Simulation summary

Crystal; Space group; System; Theory; Calculated smallest direct gap [eV]; experiment
Hf1 O6 Pb2 Ti1; Pmm2; -; HSE06; 3.678; -
ZrNBr; -; sheet; HSE06; 3.149; -
Ge1 Ru4 Si3; R3; -1.2% uniaxial strain parallel to [0001]; HSE06@PBE; 0.426; -
monoclinic zirconium dioxide; P21/c; -; PBE; 3.627; smallest direct gap 5.3 eV (monoclinic, electron energy loss spectroscopy)
As2 Ca1 Ga2; P21/c; -; PBE0@PBE; 2.402; -
I2 K2 Na2 O1; I4/mmm; under +5.4% shear between [100] and [001]; HSE06; 2.673; -
CdHgBr2I2; P-4m2; +1% uniaxial strain along [110]; optB88-vdW; 1.109; -
Bi1 Na1 O6 Zr2; P4mm; -; PBEsol; 2.843; -